Simulation summary

Crystal  Symmetry  Case  Method  Remark  Result  lab value
Ag2LaSbTe3S  Pm  -  PET-OMat-S+D3(BJ) (machine-learned potential)  -  modulus of rigidity (Hill average) 14.96 GPa; E_VRH 40.64 GPa; Hill-averaged Poisson ratio 0.358; longitudinal acoustic velocity (polycrystalline average) 3.146 km/s; transverse sound velocity vt of the polycrystalline aggregate 1.477 km/s; elastic Debye temperature θD 165.0 K  -
CuSn2Zn3O6  #99  -  PBEsol+D3(BJ)  -  calculated energy gap 0.00 eV  -
C4H5ClN2O4  P21/c  at 1.5 GPa  r2SCAN+rVV10  doubtful: the result may have an error that comes from the set-up or the analysis  effective mass of electrons 4.23 mₑ  -
VCr  #74  -  r2SCAN+SOC  -  DOS within ~0.2 eV of EF 0.767 states/eV per atom  -
NiSnN2  #122  -  MACE-MPA-0 (machine-learned potential)  -  second-order elastic constant C44 37.11 GPa; Hill-averaged Poisson ratio 0.397; longitudinal acoustic velocity (polycrystalline average) 4.596 km/s; transverse sound velocity vt of the polycrystalline aggregate 1.897 km/s; elastic Debye temperature θD 274.1 K  -
BaRh3Zn2  #191  -3.6% equibiaxial strain in (0001)  DFT-r2SCAN  doubtful: the average over energy may be far from the value at the Fermi level itself, and can even change the other way  DOS within ~0.2 eV of EF 0.996 states/eV per atom  -
AgCuCoSn  #47  -  PET-OMat-S (machine-learned potential)  -  modulus of rigidity (Hill average) 34.69 GPa; E_VRH 94.61 GPa; Hill-averaged Poisson ratio 0.363; longitudinal acoustic velocity (polycrystalline average) 4.130 km/s; transverse sound velocity vt of the polycrystalline aggregate 1.913 km/s; elastic Debye temperature θD 258.5 K  -
51R-SiC  #160  uniaxial strain ∥ [0001]: +3.6%  DFT-r2SCAN  -  strain energy per atom 22.39 meV/atom; axial stress under uniaxial loading (tensile positive) 18.91 GPa  -
CrRuP  Pnma  +0.8% biaxial strain in the (001) plane  DFT-r2SCAN  -  net spin moment 0.00 Bohr magnetons per atom  -
La4Au3Li  #25  -  DFT-r2SCAN  without LO-TO splitting  highest-frequency Γ mode without LO–TO splitting 333 1/cm  -
YGe2TaO8  #119  uniaxial strain ∥ [001]: +4.5%  CHGNet 0.3.0 (machine-learned potential)  -  cell volume per atom 12.5 Å3/atom  -
MgC2  #12  -  PET-OMAD-S (machine-learned potential)  -  cell volume per atom 11.9 Å3/atom  -
Pb3Ge5Se2Te6  Cm  -  sX-LDA  -  calculated energy gap 0.61 eV  -
Co3RuNi4Si4  #9  -  DFT-HSE06  doubtful: the cells may be in different spin or electronic states, so their differences needn't come from the stated change  DOS within ~0.4 eV of EF 0.483 states/eV per atom  -
CrNbCN  #12  -  MACE-MPA-0 (machine-learned potential)  -  E_f -0.46 eV/atom  -
wurtz-stannite AgCd2GaS4  -  -3% equibiaxial strain in (001)  DD-RSH-CAM  -  calculated energy gap 2.54 eV  unstrained AgCd2GaS4 (Pmn21): band gap = 2.15 eV (300 K)